Simulation summary

According to r2SCAN+rVV10, anti-Ruddlesden-Popper Ca4Sb2O (remark: without LO-TO splitting) has a highest-frequency Γ mode without LO–TO splitting of 353 cm-1.

According to r²SCAN, SrTiO3 [R-3c] (remark: has imaginary modes; without LO-TO splitting) has a highest-frequency Γ mode without LO–TO splitting of 836 cm-1. In experiments on SrTiO3 (cubic perovskite, Pm-3m), the highest zone-centre phonon is 546.1 cm⁻¹ (single crystal, 300 K, FTIR reflectivity).

At the r²SCAN level, SrCuAs [P63/mmc] (remark: without LO-TO splitting) shows a highest-frequency Γ mode without LO–TO splitting of 198 cm-1.

At the r2SCAN+U level, CaV3O8 [C2/m] (remark: has imaginary modes; without LO-TO splitting) shows a highest-frequency Γ mode without LO–TO splitting of 975 cm-1.